DFT results

compound  space group  system  method  volume per atom [Å^3/atom]  experimental value
Ti3HfSi4  Pm, No. 6  -1.2% uniaxial deformation along [001]  MACE-MPA-0 (machine-learned potential)  15.3  -
silicon(IV) oxide  I4_1/amd, No. 141  -  PET-OMat-S (machine-learned potential)  8.8  SiO2 (P3121): volume 12.58 Å³/atom (diffraction)
Zn3PbSe2Te2  Cm, No. 8  (010) biaxial strain, ε = +2.4%  DFT-PBEsol  28.5  -
niobium subnitride  P-3m1, No. 164  -  DFT-r2SCAN  13.7  -
Ga2Sc3N5  I4/mmm, No. 139  -  DFT-PBEsol  10.6  -
Al3Pt5  Pbam, No. 55  (001) biaxial strain, ε = -1.2%  MEAM (force field)  14.2  -
IrRu2MoO8  Imm2, No. 44  P = 10 GPa  DFT-r2SCAN  10.4  -
GeSi3O8  P3  -  DFT-PBE  16.7  -
InCN2  P6_3/mmc, No. 194  -  DFT-PBEsol  14.2  -
SrBaOS  P4/mmm, No. 123  -  DFT-PBE  25.7  -
Sr2TiCrTe6  P-3m1  -  DFT-PBE  31.3  -
NaO  P-62m  -  LAK  11.8  volume 12.48 Å³/atom (diffraction)
Ga6P5As  P3m1, No. 156  -  GFN1-xTB (tight binding)  22.7  -
cubic scandium(III) nitride  -  -  DFT (LDA)  10.9  volume 11.39 Å³/atom (diffraction)
AlGaN2  P3m1, No. 156  -  DFT-PBE  11.2  -
PbAs2S4  Pnma, No. 62  P = 2 GPa  DFT-PBE  21.8  PbAs2S4 (Pnma) at ambient pressure: volume 23.16 Å³/atom (diffraction)
LuTe2  P4/nmm, No. 129  -  DFT-PBEsol  27.1  -
In2AlN3  I-4m2  -  revTPSS  13.9  -
TiZr5N6  C2/m, No. 12  +4.5% uniaxial deformation along [001]  PET-OMat-S (machine-learned potential)  12.0  -
Ag3SCl  R3  -  DFT-PBEsol  20.5  -
HfSi3C4  P3m1  at 15 GPa  DFT-PBE  11.0  -
ZrTiSe4  I-4m2  +1.5% uniaxial strain along [100]  PET-MAD-S 1.6 (machine-learned potential)  24.5  unstrained ZrTiSe4 (P2/m): volume 23.13 Å³/atom (diffraction)
PbSi5N8  R-3m, No. 166  (0001) biaxial strain, ε = +3%  PET-OMat-S (machine-learned potential)  10.1  -
Sr2CdAlBi4  I-4m2  -  PET-OMAD-S (machine-learned potential)  29.2  -
Cs4TiSnI12  R-3m  -  MACE-MPA-0 (machine-learned potential)  47.5  -
Mo4S7Se  P3m1  at 4 GPa  MACE-MPA-0+D3(BJ) (machine-learned potential)  17.2  -
FeMo2  P-3m1  P-3m1 order with 50% unlike pairs  PET-OMat-S (machine-learned potential)  14.6  -
NbAs  I41md  +1.5% uniaxial strain along [100]  DFT-PBE  18.0  unstrained NbAs (I41md): volume 17.39 Å³/atom (diffraction)
BiZnInS4  I-4, No. 82  P = 0.5 GPa  DFT-PBE  26.7  -
In4P2AsSb  I-42m, No. 121  -  DFT-PBE  29.6  -
trigonal tellurium  P3_121, No. 152  P = 8 GPa  r²SCAN+rVV10+SOC  28.6  Te (P3121) at ambient pressure: volume 33.94 Å³/atom (diffraction)
GaAlSb2  Cm  -  PET-MAD-S 1.6 (machine-learned potential)  29.2  -